compound	symmetry	case	functional	remark	result	lab value
TaS2	-	sheet, +2% biaxial strain in its plane	DFT-PBE	-	electron work function 5.08 eV	-
perovskite SnBaO3	-	-	DFT-PBE	-	V/N 14.6 Å3/atom	volume 13.87 Å³/atom (diffraction)
ordered Mg0.5Cd0.5S	P3m1	-	DFT-PBE	-	V/N 24.6 Å3/atom	-
InCdAgSb2	Cmc2_1	-	DFT-PBE	-	a-axis lattice constant 4.304 Å; lattice parameter b 17.25 Å; lattice constant c 7.092 Å; D_calc 7.298 g/cm3; nearest-neighbor distance averaged over all atoms 2.935 Å; smallest first-neighbour distance of indium 2.987 Å	-
MnZnCsF6	Imma	-	DFT-r2SCAN	-	net spin moment 0.00 μB/atom	-
Sr2ZrHfO6	P4/mmm	at 8 GPa	MACE-MPA-0 (machine-learned potential)	-	V/N 13.8 Å3/atom	-
B2 ZrCu	-	-	DFT-PBE	-	mean Fermi velocity ⟨v_F⟩ 3.052 10⁵ m/s; spin polarisation near the Fermi level -8.94 %; largest atomic spin magnetic moment 0.184 Bohr magnetons	-
GaAlSb2	R3m	-4.5% uniaxial strain along [11-20], other dimensions held	DFT-PBE	doubtful	electron band mass 0.16 m_e	-
TiTaCoAl5	P4/mmm	-	SevenNet-l3i5 (machine-learned potential)	-	polycrystalline shear modulus in the Voigt-Reuss-Hill approximation 26.91 GPa; Young's modulus (Voigt–Reuss–Hill average) 75.30 GPa; stiffness matrix element C11 156.9 GPa; stiffness matrix element C12 149.7 GPa; stiffness matrix element C13 87.29 GPa; stiffness matrix element C33 168.5 GPa	-
AlV4C3 MAX phase	-	-	DFT-PBE	-	formation energy -0.58 eV/atom	-
ordered W0.5Mo0.5S2	-	two-dimensional structure	GLLB-SC	-	directional harmonic mean hole mass ⟨1/m_h*⟩⁻¹ 0.477 m_e	-
hcp Re	-	+1.5% biaxial strain in the (0001) plane	PET-OMAD-S (machine-learned potential)	-	strain energy E_s 11.42 meV per atom; direction-averaged in-plane stress σ_ip (positive for tension) 8.110 GPa	-
chalcopyrite CuBS2	-	+2.4% biaxial strain in the (001) plane	DFT-PBEsol	-	a-axis lattice constant 5.065 Å; lattice constant c 8.772 Å; D_calc 4.088 g/cm3; nearest-neighbor distance averaged over all atoms 2.029 Å; smallest first-neighbour distance of sulfur 1.947 Å; longest S–neighbour distance in the first coordination sphere 1.947 Å	unstrained CuBS2 (I-42d): a = 5.044, c = 8.947 Å (powder X-ray diffraction)
Cu7GeO8	Cm	-	DFT-PBE	-	electronic density of states near the Fermi level (within about 0.4 eV) 0.557 states/eV per atom	-
SrHfO3	P4/mbm	+0.75% uniaxial strain along [110]	DFT-r2SCAN	-	calculated smallest valence-to-conduction band gap at the same k-point 4.487 eV	SrHfO3 (Pnma): band gap 6.1 eV (film, spectroscopic ellipsometry)
Au2PtIr	P-6m2	-	MACE-MPA-0 (machine-learned potential)	-	frequency of the lowest Γ-point optical mode (negative values denote imaginary frequencies) 18.57 cm-1	-
TaPb2FeO6	Fm-3m	-	LDA (VWN)+U	doubtful	net spin moment 0.50 μB/atom	-
ordered BeTe0.25S1.75	F-43m	-	PBE+D3(BJ)	doubtful	electronic density of states near the Fermi level (within about 0.4 eV) 0.497 states/eV per atom	-
FeMoPBi	Pm	-	vdW-DF-C09	-	formation energy 0.06 eV/atom	-
NbTiGeSi3	C2	+1% uniaxial strain along [100], other dimensions held	DFT-r2SCAN	-	N(E_F) 0.239 states/eV per atom	-
ordered Si0.5Ge0.5	R-3m	-1% biaxial strain in the (11-20) plane	DFT-PBEsol	-	V/N 20.9 Å3/atom	-
2H-WS2	-	-	GW (G0W0@PBE)	-	calculated VBM–CBM gap 1.46 eV	band gap 1.4 eV (layered van der Waals crystal, 300 K, ionic liquid-gated ambipolar transistor transfer curves)
K2NiF4-type MnSr2O4	-	-	DFT-HSE06	-	largest atomic spin magnetic moment 2.553 Bohr magnetons	ordered moment 2.42 μB (K2NiF4 type, for Mn, along c, neutron diffraction)
Al2MgH8	-	two-dimensional structure	PET-OMat-S (machine-learned potential)	without LO-TO splitting	highest phonon wavenumber at q = 0 (without LO–TO splitting) 2031 cm-1	-
ordered Hg0.25Cd0.75S0.75Se0.25	P3m1	-	DFT-HSE06	-	calculated smallest valence-to-conduction band gap at the same k-point 1.266 eV	-
B1 CsCl	-	-	DFT-PBEsol	-	static dielectric constant 6.1	CsCl (phase not stated): static permittivity 7.2 (single crystal, low frequency)
CuPt-ordered Ga2AsSb	R3m	-	DFT (LDA)	-	V/N 25.0 Å3/atom	-
ordered In0.2Al0.8Sb	R3m	at 3 GPa	DFT-PBEsol	-	V/N 28.8 Å3/atom	-
Ga2AsBr	R3m	+1% biaxial strain in the (0001) plane, other dimensions held	DFT (LDA)	without LO-TO splitting	highest phonon wavenumber at q = 0 (without LO–TO splitting) 278 cm-1	-
ordered In0.5Al0.5N	P3m1	+1% biaxial strain in the (11-20) plane	DFT-PBE	-	strain energy E_s 2.504 meV per atom; direction-averaged in-plane stress σ_ip (positive for tension) 2.978 GPa	-
VHfO4	P4/mmm	at 12 GPa	DFT-r2SCAN	-	net spin moment 0.17 μB/atom	-
vacancy-ordered double perovskite Rb2SnBr6	Fm-3m	-	DFT-r2SCAN	-	a-axis lattice constant 10.75 Å; D_calc 4.110 g/cm3; nearest-neighbor distance averaged over all atoms 2.884 Å; smallest first-neighbour distance of rubidium 3.802 Å; longest Rb–neighbour distance in the first coordination sphere 3.802 Å	a = 10.58 Å (K2PtCl6 type)